With the study of doping limits (r²SCAN, against HSE06's band edges), we obtain for ordered CuIn0.5Ga0.5Te2 in I-4 an n-type Fermi-level limit below E_C of 0.42 eV and a p-type Fermi-level pinning energy above the valence-band maximum of -0.30 eV.

With r²SCAN, we obtain for Zr4CN in I4_1md an enthalpy of formation of -1.04 eV/atom.

Calculations on interstitial Fe in HfZr4C5 in I4/mmm with r²SCAN yield a binding energy for single-Fe insertion of -5.48 eV, a V(host + one Fe atom) − V(host) of 16.9 Å^3 and a net spin moment change of the simulation cell after inserting one iron atom of 3.37 μB.

Calculations on KScSe2 in R-3m with the study of doping limits (r²SCAN, against HSE06's band edges) yield a p-type Fermi-level pinning energy above the valence-band maximum of -0.51 eV and an n-type Fermi-level limit below E_C of -0.817 eV.

With r²SCAN, we obtain for the B2 YRh (211) surface in Pm-3m a surface energy σ of 1.48 J m-2.

With TASK, we obtain for K3In2Te4 in P-1 a computed direct–fundamental bandgap difference (TASK) of 0.03 eV.

With r²SCAN, we obtain for CeRuSn in C2/m an elastic shear modulus of 43 GPa and a Young's modulus of 111 GPa.

With r²SCAN, we obtain for LaMn2Ge2 in I4/mmm a site magnetic moment (max.) of 3.72 μB, a saturation magnetization of 0.00 T, an abs(P(E_F)) of 0.00 % and a magnetic energy difference ΔE = E_other − E_FM (lowest-energy other order) of -111 meV per magnetic atom. In the lab, it shows an ordered moment of 3.13 μB (ThCr2Si2-type tetragonal, for Mn, 28 K, powder neutron diffraction) and a saturation moment per atom of 0.6 μB (ThCr2Si2 type, powder, 4.2 K, at 20 kOe, Faraday method).

With learned potential, on a structure that it relaxed and DFT didn't, we obtain for the ZrCoZn (010) surface in Imma (slab: large) a MLIP adsorption energy of H (MLIP-relaxed structure, no DFT relaxation) of -0.95 eV.

With r²SCAN+rVV10, we obtain for CsCuO in Cmcm (remark: no self-trapped carrier was found) a self-trapping energy E_ST of a hole of 0.00 eV.

Calculations on Ag16CuCd8Si7O32 in P1 with r²SCAN yield a ρ of 6.53 g/cm3, an energy relative to the most stable decomposition products of 80 meV per atom and a cohesive energy per atom of 4.18 eV/atom.

Calculations on ordered Sn0.75Ge0.25Te in Pm-3m with r²SCAN+rVV10 yield a net magnetic moment μ of 0.00 Bohr magnetons per atom.

With r²SCAN+U, we obtain for the Ca2MnF6 (01-11) surface in P-3m1 a surface energy σ of 0.46 J m-2.

With an estimate of Ce³⁺'s light (PBEsol ΔSCF and a learned potential's force constants), we obtain for strontium hafnium oxide (SrHfO3) in R-3 a Ce(III) luminescence Stokes shift (est.) of 0.33 eV and an estimated PL linewidth of each Ce(III) doublet component at room temperature of 228 meV.

With HSE, we obtain for sodium dysprosium double tungstate (NaDyW2O8) in I-4 (remark: 4f levels left out) a computed E_g^dir of 5.44 eV.

With an optimally tuned hybrid (PBE-based), we obtain for CaAl2O4 in P21/m a computed E_g^dir − E_g (optimally tuned hybrid) of 0.00 eV, a SR exact-exchange weight from optimal tuning of 33.6 % and a WF spread Ω for the orbital used to tune the hybrid of 0.96 Å².

With r²SCAN+rVV10, we obtain for the (10-1) surface of Tl2ZrS3 in P21/m a surface energy σ of 0.27 J m-2.

Calculations on KBaPS4 in Pnma with r²SCAN+rVV10 yield an enthalpy of formation of -1.40 eV/atom.

With r²SCAN, we obtain for Sb(PO4)(OH) in P-1 an elastic shear modulus of 27 GPa and a Young's modulus of 68 GPa.

Calculations on the Cu2ZrTe3 (20-1) surface in C2/m with RPBE yield an adsorption energy of atomic hydrogen at the GGA-RPBE level of 0.975 eV, an E_ads of CO (RPBE) of -0.53 eV and a RPBE adsorption energy of H relative to that of CO of 1.51 eV.

Calculations on TlCaHfF7 in Cmcm with DD-RSH-CAM with spin-orbit coupling yield a computed energy gap of 8.51 eV.

With r²SCAN+D4, we obtain for the Ge5As2Te8 (0001) surface in P-3m1 a surface energy σ of 0.13 J m-2.

Calculations on the (100) surface of Cr2GeO6 in P42/mnm with r²SCAN yield a work function of 6.72 eV.

With r²SCAN, we obtain for Co16Si15As in Fm-3m a ρ of 6.97 g/cm3, an energy relative to the most stable decomposition products of 194 meV per atom, a cohesive energy per atom of 4.91 eV/atom and a DOS(E_F) of 0.25 per eV per atom.

With r²SCAN, we obtain for ordered Zr0.75Ti0.25Ta2N4 in Amm2 (no spin) a ρ of 10.73 g/cm3, a cohesive energy per atom of 7.19 eV/atom and a DOS(E_F) of 0.288 per eV per atom.

Calculations on CaRuO3 in Pnma (bands: r2scan, kelvin: 600) with r²SCAN+DMFT on the frontier bands at 600 K, paramagnetic yield an E_g from paramagnetic frontier-band DMFT of 0.0 eV. In experiments on CaRuO3 (Pnma), the band gap is 0 eV (a metal, no gap).

With GGA-PBEsol, we obtain for GaTi3N2 in P6_3/mmc an elastic shear modulus of 129 GPa and a Young's modulus of 317 GPa.

With a hydrogen-like model (on r²SCAN+rVV10's band mass), we obtain for Zr on In's site in In8SbAs7 in F-43m (remark: a hydrogen-like estimate) an ionisation energy of the defect's deepest level with respect to the nearer band edge (HSE06) of 0.00 eV and an E_C − E_D for Zr (HSE06) of 0.00 eV.

Calculations on HgIn in R-3m with r²SCAN+rVV10 yield a net magnetic moment μ of 0.00 Bohr magnetons per atom.

With r²SCAN, we obtain for Fe3Co4Ga in P4/mmm a site magnetic moment (max.) of 3.07 μB, a saturation magnetization of 1.90 T, an abs(P(E_F)) of 80 % and a magnetic energy difference ΔE = E_other − E_FM (lowest-energy other order) of 241 meV per magnetic atom.

Calculations on Rb2Pb2Ge2O7 in P-3m1 with r²SCAN+rVV10 yield a V/N of 18.1 A^3/atom.

With a hydrogen-like model (on r²SCAN+rVV10's band mass), we obtain for the Li interstitial (Li_{i}) in Ag2HgGeTe3S in Cm (remark: a hydrogen-like estimate) a defect donor level below the conduction band edge of 0.01 eV and an energy separation between the deepest defect level and the nearest band edge of 0.01 eV.